DFT results

Crystal, Space group, Case, lab value, Theory, Atomic volume [Å³ per atom]
CGeSi4, P3m1, -, -, DFT-PBE, 17.5
Ga4B2N3P3, P3m1, at 1.5 gigapascals, -, DFT (LDA), 12.5
MgZnO2, P3m1, -, -, DFT-r2SCAN, 11.8
ordered GeS0.5Se0.5, Pmc2_1, +1.5% (001) biaxial strain, -, DFT (LDA), 21.3
bismuth pentafluoride, I4/m, -, volume = 15.26 Å³/atom (diffraction), CHGNet 0.3.0+D3(BJ) (machine-learned potential), 15.8
BiScPb2O6, P4/mmm, at 6 gigapascals, -, DFT-PBE, 14.1
ordered Ga0.875Al0.125N, P-4m2, -, -, MACE-MPA-0 (machine-learned potential), 11.6
Zn4CdSSe4, Imm2, -, -, Stillinger-Weber (force field), 23.1
zinc-blende CuCl, F-43m, -, volume = 19.90 Å³/atom (diffraction), PBEsol+D3(BJ), 18.1
VHfO4, Cmmm, uniaxial strain ε = -0.8% along [100], -, DFT-PBEsol, 11.0
SnGe2SiO8, P2, -, -, DFT-PBE, 9.8
CoFeF4, Cmmm, uniaxial strain ε = -2.4% along [010], -, SevenNet-0 (machine-learned potential), 12.4